DFT results

crystal  symmetry  case  method  remark  result  lab value
weberite-type La3TaO7  -  -3% uniaxial strain along [010]  PBEsol  -  energy relative to the unstrained cell 6.096 meV/atom; uniaxial stress, positive in tension -4.510 GPa  -
magnesium carbonate  P321, #150  -2% uniaxial strain along [0001]  r²SCAN  without LO-TO splitting  highest zone-center phonon frequency 1474 cm-1  unstrained MgCO3 (R-3c): highest zone-centre phonon = 1446 cm⁻¹ (single crystal, Raman)
K3TaS4  I-43m  -  PET-OMat-S (machine-learned potential)  -  volume 30 Å³/atom  K3TaS4 (Pnma): volume = 29.71 Å³/atom (293 K, diffraction)
K2GaH5  P4/mmm, #123  -  vdW-DF3-opt1  -  mean electron effective mass 0.40 m_e  -